DFT results

Task: estimate the r2SCAN+D3(BJ) result for a neutral Pd-on-Hf antisite in HfTaPd6 (P63/mmc) (32-atom cell).
Answer: average DOS within approximately ±0.4 eV of the Fermi level 0.359 states/eV per atom

Q: What does r2SCAN+SOC give for a nitrogen dopant on a carbon site (NC) (site 2 of 7) in Sn2Si6C7Ge (Cm) (1 in every 14 substituted)?
A: The average DOS within approximately ±0.4 eV of the Fermi level is 0.114 states/eV per atom.

Q: What does DFT (PBEsol) give for a 2D slab of In3Se4?
A: The average DOS within approximately ±0.4 eV of the Fermi level is 0.178 states/eV per atom.

Q: What does rSCAN give for TiV2Ta3Ge3 (Amm2)?
A: The average DOS within approximately ±0.4 eV of the Fermi level is 0.533 states/eV per atom, the spin polarisation in the vicinity of the Fermi level is 37.31 % and the maximum local spin moment is 1.419 μB.

Task: estimate the WC result for Sc2LiGa2 (P4/mbm).
Answer: average DOS within approximately ±0.4 eV of the Fermi level 0.752 states/eV per atom

Q: What does r2SCAN meta-GGA give for Hf6Fe5Co (Immm)?
A: The average DOS within approximately ±0.4 eV of the Fermi level is 0.463 states/eV per atom, the spin polarisation in the vicinity of the Fermi level is 37.68 % and the maximum local spin moment is 1.226 μB.

Task: estimate the rVV10 result for a neutral tellurium-on-titanium antisite (TeTi) in ZrTiTe4 (P2/m) (simulation box of 24 atoms).
Answer: average DOS within approximately ±0.4 eV of the Fermi level 0.465 states/eV per atom

Q: What does HSE06 hybrid DFT give for the neutral scandium vacancy (VSc) in YSc2RhAl3Si2 (Amm2) (simulation box of 36 atoms)?
A: The average DOS within approximately ±0.4 eV of the Fermi level is 0.200 states/eV per atom.

Task: estimate the DFT (PBEsol) result for Sb substituting for Sn (site 1 of 2) in GdRu4Sn6 (I-42m) (16.7% Sb) (remark: doubtful: the average over energy may be far from the value at the Fermi level itself, and can even change the other way).
Answer: average DOS within approximately ±0.4 eV of the Fermi level 0.323 states/eV per atom

Q: What does HISS give for a manganese dopant on a molybdenum site (MnMo) (site 1 of 2) in Ta4NbMo2C7 (Cm) (1 in every 6 substituted)?
A: The average DOS within approximately ±0.4 eV of the Fermi level is 0.225 states/eV per atom, the spin polarisation in the vicinity of the Fermi level is 0.96 %, the net μ_spin per cell is 4.849 μB and the maximum local spin moment is 4.050 μB.

Task: estimate the r2SCAN+rVV10 result for InGaSb2 (C222).
Answer: average DOS within approximately ±0.4 eV of the Fermi level 0.388 states/eV per atom

Task: estimate the DFT-LDA result for Ru3Co3Ni2Al4 (P2/m).
Answer: average DOS within approximately ±0.4 eV of the Fermi level 1.046 states/eV per atom, spin polarisation in the vicinity of the Fermi level -4.50 % and maximum local spin moment 0.432 μB

Task: estimate the vdW-DF3-opt2 result for Ta4FeCo (I422).
Answer: average DOS within approximately ±0.4 eV of the Fermi level 1.038 states/eV per atom

Q: What does HSE06 hybrid DFT give for a titanium dopant on a hafnium site (TiHf) in HfTa3C2 (P-3m1) (1 in every 6 substituted)?
A: The average DOS within approximately ±0.4 eV of the Fermi level is 0.361 states/eV per atom.

Q: What does r2SCAN meta-GGA give for an aluminum dopant on a gallium site (AlGa) in Ti2Ni4CdGa (P4/mmm) (1 in every 4 substituted)?
A: The average DOS within approximately ±0.4 eV of the Fermi level is 0.917 states/eV per atom.

Q: What does r2SCAN meta-GGA give for a neutral boron-on-iridium antisite (BIr) in Ba2Ir2BGe2 (C2/m) (simulation box of 28 atoms)?
A: The average DOS within approximately ±0.4 eV of the Fermi level is 0.304 states/eV per atom.

Q: What does r2SCAN meta-GGA give for Zr2Ni2Ag (P4/mbm)?
A: The average DOS within approximately ±0.4 eV of the Fermi level is 0.710 states/eV per atom.

Task: estimate the HSEsol result for a vanadium dopant on an iridium site in NbIr3 (Pm-3m) (1 in every 24 substituted).
Answer: average DOS within approximately ±0.4 eV of the Fermi level 0.263 states/eV per atom

Task: estimate the SOGGA11 result for the neutral tantalum vacancy (VTa) (site 1 of 3) in Ta5Mo4Fe (P4/mmm) (simulation box of 40 atoms).
Answer: average DOS within approximately ±0.4 eV of the Fermi level 0.776 states/eV per atom, spin polarisation in the vicinity of the Fermi level 6.15 % and maximum local spin moment 0.737 μB

Task: estimate the DFT (PBEsol) result for a lanthanum dopant on a strontium site (LaSr) in SrCa2Zn2 (C2/m) (1 in every 5 substituted).
Answer: average DOS within approximately ±0.4 eV of the Fermi level 0.891 states/eV per atom

Task: estimate the DFT-LDA result for a CoCrAs2(100) slab (Pmn21) (3.5 Å thick film).
Answer: average DOS within approximately ±0.4 eV of the Fermi level 1.150 states/eV per atom, spin polarisation in the vicinity of the Fermi level 1.86 % and maximum local spin moment 1.999 μB

Task: estimate the r2SCAN+SOC result for the neutral barium vacancy (VBa) (14-fold site) in Ba3Cu3Si2 (R-3m) (simulation box of 32 atoms).
Answer: average DOS within approximately ±0.4 eV of the Fermi level 0.335 states/eV per atom

Q: What does HSE12s give for a neutral selenium-on-platinum antisite (SePt) in TaPtSe2Te2 (P-3m1) (simulation box of 24 atoms)?
A: The average DOS within approximately ±0.4 eV of the Fermi level is 0.296 states/eV per atom.

Q: What does HSE06 hybrid DFT give for an oxygen dopant on a sulfur site (O_S) (3-fold site) in lacunar spinel V4AlS8 (F-43m) (12.5% O substitution)?
A: The average DOS within approximately ±0.4 eV of the Fermi level is 0.004 states/eV per atom, the net μ_spin per cell is 5 μB and the maximum local spin moment is 1.796 μB.

Q: What does HSE06 hybrid DFT give for Nb4ZnSnC2 (P-6m2)?
A: The average DOS within approximately ±0.4 eV of the Fermi level is 0.398 states/eV per atom.

Task: estimate the DFT (PBEsol) result for Ag5Al (P4/mmm).
Answer: average DOS within approximately ±0.4 eV of the Fermi level 0.276 states/eV per atom

Task: estimate the HISS result for a neutral H interstitial in Zr5SnSb2 (C2/c) (32-atom cell).
Answer: average DOS within approximately ±0.4 eV of the Fermi level 0.548 states/eV per atom

Task: estimate the optB86b-vdW result for L21 TiCo2Al.
Answer: average DOS within approximately ±0.4 eV of the Fermi level 0.598 states/eV per atom, spin polarisation in the vicinity of the Fermi level 36.82 % and maximum local spin moment 0.557 μB
As measured, it has an ordered moment of 0.35 μB (for Co).

Task: estimate the rev-vdW-DF2 result for Sc2Ir5B4 (Fmmm).
Answer: average DOS within approximately ±0.4 eV of the Fermi level 0.334 states/eV per atom

Task: estimate the r2SCAN meta-GGA result for LaPd4Hg (F-43m).
Answer: average DOS within approximately ±0.4 eV of the Fermi level 0.395 states/eV per atom

Task: estimate the r2SCAN meta-GGA result for NaRaAgAs2 (F222).
Answer: average DOS within approximately ±0.4 eV of the Fermi level 0.159 states/eV per atom, Voigt–Reuss–Hill shear modulus 26.48 GPa, Young's modulus (Voigt–Reuss–Hill average) 66.39 GPa, polycrystalline Poisson's ratio ν (Hill average) 0.254, longitudinal acoustic velocity (polycrystalline average) 3.498 km s⁻¹ and aggregate shear-wave velocity V_S 2.009 km s⁻¹

Q: What does HSEsol give for a neutral tin-on-palladium antisite (SnPd) in YPd2Sn (P63/mmc) (simulation box of 32 atoms)?
A: The average DOS within approximately ±0.4 eV of the Fermi level is 0.375 states/eV per atom.